Q: What does r²SCANh give for sursassite (Mn₂Al₃Si₃O₁₁(OH)₃)?
A: The spin moment of Mn is 4.28 μB.

Task: estimate the rVV10 result for Ba₃InS₄Cl (I4/mcm, tetragonal).
Answer: lattice constant a 8.398 Å and lattice constant c 14.576 Å
In the lab, it shows a = 8.361, c = 14.381 Å (296 K, diffraction).

Task: estimate the HSE06+D3 result for BeAl6O10 (P21/c).
Answer: formation energy -3.19 eV/atom
In experiments on BeAl6O10 (phase not stated), the formation enthalpy is -1344.9 kcal/mol (298 K).

Q: What does vdW-DF3-opt2 give for half-Heusler HfNiSn (F-43m)?
A: The elastic constant C33 is 252 GPa, the elastic constant C44 is 75.3 GPa and the elastic constant C66 is 75.3 GPa.

Q: What does LAK give for defect stannite HgIn₂Te₄?
A: The volume is 38.5 Å³/atom.
Measurements on HgIn2Te4 (I-4) find a volume of 33.81 Å³/atom (diffraction).

Q: What does AM05 give for wurtzite BeO (P63mc)?
A: The volume is 6.9 Å³/atom.
In experiments on BeO (P63mc), the volume is 6.90 Å³/atom (diffraction).

Q: What does HSE06 give for CoTa2O6 (P42/mnm) (remark: in its own antiferromagnetic order)?
A: The magnetic moment is 0.00 μB/atom.

Q: What does PBEsol give for SrAuSi₃ (I4mm, tetragonal)?
A: The volume is 19.0 Å³/atom.

Task: estimate the vdW-DF2 result for CsSmGeSe₄ (P2₁2₁2₁, orthorhombic).
Answer: formation energy -1.19 eV/atom

Q: What does CAM-B3LYP give for CdSb (Pbca, orthorhombic) (structure relaxed with r2SCAN+rVV10)?
A: The calculated least direct gap is 2.84 eV.

Task: estimate the r²SCANh result for pyrite FeS₂ (Pa-3, cubic).
Answer: isotropic shear modulus 145 GPa, isotropic Young's modulus 324 GPa, isotropic Poisson's ratio 0.120, elastic constant C11 387 GPa, elastic constant C12 19.9 GPa and elastic constant C13 19.9 GPa
Experimentally, FeS2 (Pa-3) has a shear modulus of 125.7 GPa (pyrite, 298 K, isotropic average), a Young's modulus of 286.8 GPa (pyrite, 298 K, average value), a Poisson's ratio of 0.16 (pyrite), a C11 of 361 GPa (cubic, single crystal) and a C12 of 31 GPa (single crystal, ultrasonic).

Task: estimate the vdW-DF3-opt2 result for Ca2N (R-3m).
Answer: elastic constant C33 58.5 GPa, elastic constant C44 4.1 GPa and elastic constant C66 38.2 GPa

Q: What does r²SCAN with independent particles and HSE06's gap, where absorption reaches 1 per μm give for Na₂CdGe₂S₆ (Cc, monoclinic) (r²SCAN-relaxed geometry)?
A: The calculated optical gap is 3.57 eV.

Task: estimate the vdW-DF-cx result for chalcopyrite AgAlSe₂.
Answer: formation energy -0.56 eV/atom

Task: estimate the HISS result for PbCrO4 (P21/c) (on the r2SCAN structure).
Answer: calculated band gap 3.22 eV
When it is measured, the band gap is 2.3 eV.

Q: What does r²SCANh give for hexagonal La2O3 (P-3m1)?
A: The bulk modulus is 124 GPa.
Experiment gives La2O3 (P-3m1) a bulk modulus of 113 GPa (A-type hexagonal).